First-principles data

## AlZr (P4/mmm)
PET-OMAD-S (machine-learned potential) results
bulk modulus: 105 GPa

## YRbS₂ (R3̄m)
GGA-PBEsol results
bulk modulus: 47 GPa

## Al₂InN₃ (I4̄m2)
r2SCAN+D3(BJ) results
calculated minimum direct band gap: 2.229 eV

## Sr2ZnN2 (I4/mmm), +0.75% biaxial strain in the (001) plane
GGA-PBEsol results
lattice parameter a: 3.855 Å
c: 12.67 Å
ρ_calc: 4.737 g/cm³
average nearest-neighbor distance ⟨dNN⟩: 2.096 Å
min. Sr–1NN distance: 2.504 Å
longest Sr bond length in the first coordination shell: 2.732 Å
measured: unstrained Sr2ZnN2 (I4/mmm): a = 3.857, c = 12.935 Å (diffraction)

## SnInAg₂ (P4/mmm)
LDA results
formation energy from the elements: 0.1 eV/atom

## KTaO3 (Pm-3m), -1.2% biaxial strain in the (001) plane
PET-OMat-S (machine-learned potential) results
E_strain: 5.540 meV per atom
average in-plane stress (tensile positive): -5.852 GPa

## SbCuS₂ (P3m1)
GGA-PBE results
harmonic average of the effective mass of holes over crystal directions: 0.440 mₑ
G_VRH: 27.52 GPa
VRH Young's modulus: 72.74 GPa
elastic stiffness coefficient c11: 112.3 GPa
elastic stiffness coefficient c12: 43.92 GPa

## Al₂YSi₂ (P3̄m1)
LDA results
V/N: 19 Å3/atom
measured: volume 20.06 Å³/atom (diffraction)